When rhombohedral BiYO₃ [R3c, #161] is calculated with HSE06, the calculated band gap is 4.43 eV. In experiments on BiYO3 (defective fluorite-type cubic, Fm-3m), the smallest direct gap is 3.6 eV (film, spectroscopic ellipsometry and optical transmission).